DFT results

Mo2As2O (R-3m), +3% uniaxial strain along [0001] | DFT-PBEsol | volume per atom: 20.1 A^3/atom
Ga₆AlSb₇ (Imm2), +0.5% isotropic strain within the (001) plane | DFT-PBEsol | volume per atom: 28.8 A^3/atom
InGaS2 (R3m) | PET-MAD-S 1.6+D3(BJ) (machine-learned potential) | volume per atom: 23.7 A^3/atom
Ta₅N₆ (P6₃/mcm) | SevenNet-0 (machine-learned potential) | volume per atom: 11.2 A^3/atom [observed: volume = 10.92 Å³/atom (diffraction)]
AgCuIn (I4mm), under uniaxial strain of +0.5% in the [001] direction | DFT-r2SCAN | volume per atom: 16.9 A^3/atom
TaWMo₂ (P2/m) | RPBE | volume per atom: 16.6 A^3/atom
Co₆TiSiGe₅ (P6mm) | DFT-PBEsol | volume per atom: 12.4 A^3/atom
h-boron nitride, +1.5% isotropic strain within the (0001) plane | DFT (LDA) | volume per atom: 9.0 A^3/atom [observed: unstrained BN (P63/mmc): volume = 9.04 Å³/atom (diffraction)]
zinc-blende aluminum antimonide | PET-MAD-S 1.6 (machine-learned potential) | volume per atom: 29.6 A^3/atom [observed: volume = 28.86 Å³/atom (diffraction)]
GaTe (R3m) | PBE+D3(BJ) | volume per atom: 29.8 A^3/atom [observed: GaTe (C2/m): volume = 29.94 Å³/atom (diffraction)]
MnGa₄ (Im3̄m), under uniaxial strain of -1.5% in the [111] direction | DFT-PBE | volume per atom: 17.6 A^3/atom
lithium borocarbide (LiBC) (P6₃/mmc) | MS2 | volume per atom: 7.6 A^3/atom
arsenic pentafluoride (AsF₅) (I4/m) | PBE+D3 (remark: doubtful: it relaxed to a cell whose proportions differ from the given one's by over 8%) | volume per atom: 12.3 A^3/atom [observed: AsF5 (P63/mmc): volume = 15.42 Å³/atom (diffraction)]
As₃N₅ (Imm2) | DFT-r2SCAN | volume per atom: 11.4 A^3/atom
Nb₂MoVO₈ (Pm), under uniaxial strain of -1% in the [100] direction | MACE-MPA-0 (machine-learned potential) (remark: doubtful: it relaxed to a cell whose proportions differ from the given one's by over 8%) | volume per atom: 12.2 A^3/atom
ordered Sn₁.₅Ge₁.₅N₄ (P6̄), +3% isotropic strain within the (0001) plane | DFT-PBE | volume per atom: 15.4 A^3/atom
palladium diphosphide (PdP₂) (C2/c), +1% isotropic strain within the (001) plane | DFT (LDA) | volume per atom: 16.3 A^3/atom
TiNbCN (P4/mmm) | MS2 | volume per atom: 10.5 A^3/atom
rutile-type calcium bromide (P4₂/mnm) | PET-OMAD-S (machine-learned potential) | volume per atom: 32.7 A^3/atom [observed: CaBr2 (Pnnm): volume = 32.74 Å³/atom (diffraction)]
In₆GaAs₇ (R3m), -0.5% isotropic strain within the (0001) plane | PET-MAD-S 1.6 (machine-learned potential) | volume per atom: 27.4 A^3/atom
W₂TaSi₆ (C2/m) | DFT-PBE | volume per atom: 14.0 A^3/atom
Ba₂SrTi₃O₉ (Cmmm), +1% isotropic strain within the (001) plane | MACE-MPA-0 (machine-learned potential) | volume per atom: 13.0 A^3/atom
cubic tricobalt tetroxide, -2.25% isotropic strain within the (111) plane | DFT-PBEsol (remark: not the ground state) | volume per atom: 8.9 A^3/atom [observed: unstrained Co3O4 (Fd-3m): volume = 9.43 Å³/atom (296 K, diffraction)]
ordered Sb₂Se₀.₅Te₂.₅ (C2/m) | PBE+D3(BJ) | volume per atom: 30.6 A^3/atom
high quartz (silicon dioxide), -2.4% isotropic strain within the (101̄0) plane | PET-OMat-S (machine-learned potential) | volume per atom: 13.7 A^3/atom [observed: unstrained SiO2 (P6222): volume = 13.23 Å³/atom (diffraction)]
HfZr2NbO8 (R-3m), at 5 GPa | DFT-PBEsol | volume per atom: 10.4 A^3/atom
calcium hexaboride (CaB₆) (Pm3̄m) | AM05 | volume per atom: 10.1 A^3/atom [observed: volume = 10.21 Å³/atom (diffraction)]
Li3Ag3Sn2 (Pmm2), -4.5% biaxial strain in the (001) plane | DFT-PBE | volume per atom: 17.6 A^3/atom
HfTi3N4 (C2/m), +1.5% biaxial strain in the (001) plane | PET-OMat-S (machine-learned potential) | volume per atom: 10.4 A^3/atom
W2GeSiO8 (P3m1) | MACE-MPA-0 (machine-learned potential) | volume per atom: 23.1 A^3/atom
nickel monosilicide (NiSi) (F4̄3m), under an applied pressure of 12 GPa | PET-OMat-S (machine-learned potential) | volume per atom: 15.3 A^3/atom [observed: NiSi (Pnma) at ambient pressure: volume = 12.10 Å³/atom (diffraction)]
hcp Fe (P63/mmc) | DFT-PBE | volume per atom: 10.3 A^3/atom [observed: Fe (Im-3m): volume = 11.70 Å³/atom (8 K, diffraction)]